DFT results

* Li2ZnS2 [P3m1]: r2SCAN+rVV10 low-frequency dielectric constant 12
* kesterite-type ZnAg<sub>2</sub>GeS<sub>4</sub>: r2SCAN optical dielectric constant 6.48, minimum optical phonon frequency at q = 0 31 cm^-1, maximum zone-center phonon frequency with LO-TO splitting 396 cm^-1, maximum eigenvalue of the total (electronic + ionic) static dielectric tensor 9.24
* Co2 Ga1 U1 [P2$_1$/m, monoclinic]: r2SCAN bulk modulus B$_0$ 97 GPa
* Sc4 Si1 Te3 [R$\bar{3}$m, rhombohedral]: r2SCAN magnetization M 0.0 Bohr magnetons per atom
* Ga4 O9 V2 [C2/m, monoclinic]: r2SCAN+U V/N 11 Å³ per atom
* Ba2 La1 O6 Sb1 [R$\bar{3}$, rhombohedral]: r2SCAN V/N 16 Å³ per atom
* Ag4 Ge2 Hg1 S7 [Cc, monoclinic]: r2SCANh calculated smallest valence-to-conduction band separation at the same k-point 1.64 eV, calculated fundamental gap including spin–orbit effects 1.57 eV, density 5.24 g/cm3, decomposition energy (negative if stable) 1 meV per atom; vs measured: density 5.321 g/cm³ (monoclinic, X-ray density)
* TaGa3 [I4/mmm]: r2SCAN ρ$_{ph}$(300 K) along the best-conducting direction (r2SCAN) 24.88 μΩ-cm, maximum-to-minimum directional resistivity ratio from the r²SCAN functional 1.16, electrical resistivity due to phonon scattering at 77 K, calculated with Ziman's formula and the r2SCAN functional 4.12 μΩ-cm, temperature coefficient of the phonon-limited resistivity at 300 K in r2SCAN 0.361 % per K, electron transport lifetime τ$_{tr}$ at 300 K (Drude model, r2SCAN) 30.7 fs, ħω_p (r²SCAN) 2.47 eV
* Y5GaSn2 [I4/mcm]: r2SCAN formation enthalpy -0.8 eV per atom
* AgMgInSe3 [C2221], bands: hse06, direction: fastest, kelvin: 300, field: 100, length: 50: ensemble Monte Carlo (on r2SCAN's valleys corrected by HSE06) peak drift velocity v$_p$ of electrons 1.72 10⁷ cm/s, field required for 90% of maximum electron velocity 25 kV/cm, average electron velocity over the first 50 nm at 100 kV/cm 3.04 10⁷ cm/s, electron drift mobility in the field direction from Monte Carlo simulation 780 cm2/V·s
* La3ZnO [Imma]: Meep, on r2SCAN+rVV10 extinction ratio of the wire-grid polariser at a wavelength of 193 nm 8.9 dB, optical transmission through the wire-grid polarizer (WGP) at 193 nm 21 %
* Sb1 Se4 Y5 [Immm, orthorhombic]: r2SCAN formation enthalpy -1.9 eV per atom
* (110) antifluorite Rb$_2$Te surface [Fm$\bar{3}$m, cubic]: r2SCAN surface formation energy 0.2 J/m^2
* wurtz-stannite Cu$_2$MgSiSe$_4$: Boltzmann equation in r2SCAN+rVV10 off-diagonal fraction κ$_{OD}$/κ$_L$ at 300 K (BTE, r2SCAN) 3.68 %, κ$_{ph}$ anisotropy ratio (max/min, 300 K, r2SCAN-BTE) 1.25, lattice thermal conductivity along the least conductive direction at 300 K (BTE, r2SCAN) 2.98 W m⁻¹ K⁻¹, mean ratio of phonon line width to phonon frequency at 300 K (DFT-BTE, r2SCAN) 2.13 %, r2SCAN BTE lattice thermal conductivity at 300 K, averaged over x, y and z 3.46 W m⁻¹ K⁻¹
* chalcopyrite CdSnP$_2$, temperature: 300: r2SCAN LTC in the direction of easiest heat flow at 300 K from the phonon Boltzmann equation at the r2SCAN level 17.56 W m⁻¹ K⁻¹, directionally averaged lattice thermal conductivity κ$_l$ at 300 K for a monoisotopic composition (Peierls–Boltzmann equation, r2SCAN) 17.86 W m⁻¹ K⁻¹, τ$_{4ph}$⁻¹/τ$_{tot}$⁻¹ for heat-carrying modes (r2SCAN-BTE, T = 300 K) 16.6 %, mean free path above which phonons carry half of the heat at 300 K (Boltzmann transport, r²SCAN) 330.6 nm, κ$_{ph}$,a (300 K, r2SCAN BTE) 16.88 W m⁻¹ K⁻¹, b-axis lattice thermal conductivity at 300 K from the Boltzmann transport equation with r2SCAN 16.88 W m⁻¹ K⁻¹; vs measured: thermal conductivity 14 W/(m K) (chalcopyrite, 300 K)
* Te5 Ti1 [Cmcm, orthorhombic]: optB86b-vdW V/N 31 Å³ per atom
* S4 Se1 Zn5 [I$\bar{4}$, tetragonal], temperature: 900, bands: hse06, carriers: electrons, doping: 19: phonons at Γ and the response to a field (r2SCAN) static dielectric constant used in AMSET 8.7, effective polar optical phonon energy 40 meV
* Zn3MoN4 [Pmn21], temperature: 900, bands: hse06, doping: 19: Boltzmann transport at a constant relaxation time (r2SCAN's bands fitted to HSE06's, with spin-orbit coupling) S (n$_e$ = 10¹⁹ cm⁻³, T = 900 K, constant τ) -611 μV/K, electron conductivity effective mass at 900 K and a carrier concentration of 10¹⁹ cm⁻³ 3.11 m0, Fermi surface complexity factor at an electron concentration of 10¹⁹ cm⁻³ and 900 K 1.4, power factor S²σ at optimal electron doping at 900 K for a relaxation time of 10 fs 39.2 μW/(cm K²), best-axis power factor S²σ at optimal electron doping at 900 K for a relaxation time of 10 fs 79.5 μW/(cm K²), best-to-worst-axis S²σ ratio at 900 K, at the electron concentration that maximises the best-axis S²σ 4.5
* hexagonal TaB$_2$: r2SCAN fraction of incident solar radiation absorbed by a flat surface 22 %, luminous transmittance in daylight (10 nm film) 22 %, plasmonic quality factor −ε$_1$/ε$_2$ at 250 nm 0.00, reflectance (250 nm) 37 %, reflectance contrast between polarisations at 250 nm 4 points
* Hg1 O4 Ru1 [P2/c, monoclinic]: Boltzmann equation in r2SCAN+rVV10 mean phonon Γ/ω (r2SCAN, 300 K) 2.6 %
* Ca3 Se4 Sn1 [R$\bar{3}$m, rhombohedral]: HSE06 calculated smallest valence-to-conduction band separation at the same k-point 2.07 eV
* delta-GaSe [P6$_3$mc, hexagonal]: HSE06 with spin-orbit coupling where it matters, averaged at 300 K, over all directions average hole effective mass (HSE06) 0.38 m0; vs measured: GaSe (P63mc): hole mass 1.33 m_e (film, 2 layers, in the basal plane, room-temperature ARPES)
* Ca2 O4 Sn1 [Pbam, orthorhombic]: r2SCANh optical dielectric constant 3.51, minimum optical phonon frequency at q = 0 109 cm^-1, maximum zone-center phonon frequency with LO-TO splitting 669 cm^-1
* Mg2 Pd3 Sc3 [P6$_3$/mcm, hexagonal]: r2SCAN V/N 19 Å³ per atom